{"formula": "YGeTaO₆", "sg": "P312", "xc": "SevenNet-l3i5 (machine-learned potential)", "energy difference ΔE with respect to the P3̄1c ordered configuration [meV atom⁻¹]": 1.734}
{"formula": "rubidium gold germanide (Rb₃AuGe₄)", "sg": "Pmmn", "lab value": "volume 32.68 Å³/atom (diffraction)", "xc": "DFT (LDA)", "average volume per atom [Å³ per atom]": 30.6}
{"formula": "gold tantalum selenide (Au₃TaSe₄)", "sg": "P4̄2m", "xc": "DFT-r2SCAN", "energy difference ΔE with respect to the P4̄3m ordered configuration [meV atom⁻¹]": 135.4}
{"formula": "Cr₈Co intermetallic", "sg": "I4/mmm", "case": "+4.5% (001) biaxial strain, out-of-plane dimension fixed", "xc": "PBEsol+DMFT", "highest long-lived on-site d-electron moment in the paramagnetic (PM) phase [μB]": 1.012, "largest instantaneous d-shell magnetic moment [μB]": 2.078}
{"formula": "C18H14O2Se2", "sg": "P-1", "case": "+3% biaxial strain in the (001) plane", "xc": "r2SCAN+D4", "strain-induced change in total energy [meV atom⁻¹]": 0.864, "average in-plane stress (tensile positive) [GPa]": 0.376}
{"formula": "Ba₅Mg intermetallic", "sg": "Cmmm", "xc": "r2SCAN+SOC", "ΔEf [eV atom⁻¹]": 0.04}
{"formula": "ordered AlAs₀.₇₅Sb₀.₂₅", "sg": "I2₁2₁2₁", "xc": "DFT-PBEsol", "remark": "doubtful", "ε(0)": 12.3}
{"formula": "cesium lithium lutetium iodide (Cs₂LiLuI₆)", "sg": "P4/mmm", "case": "P4/mmm ordered phase, 33% dissimilar pairs", "xc": "PBEsol+D3(BJ)", "remark": "doubtful: it includes the strain energy of another functional's geometry", "energy difference ΔE with respect to the Fm3̄m ordered configuration [meV atom⁻¹]": 70.33}